Simulation summary

TaAlCo4 (space group F-43m)
functional: r2SCAN
average volume per atom: 11.8 Å³ per atom

Ta2Ru (space group I4/mmm, #139)
functional: r2SCAN
average volume per atom: 16.5 Å³ per atom

Ta8BP3 (space group P422)
functional: PBEsol
average volume per atom: 14.8 Å³ per atom

rock-salt HgS (space group Fm-3m, #225)
functional: MACE-MPA-0 (machine-learned potential)
average volume per atom: 21.9 Å³ per atom
experiment: HgS (F-43m): volume 25.05 Å³/atom (diffraction)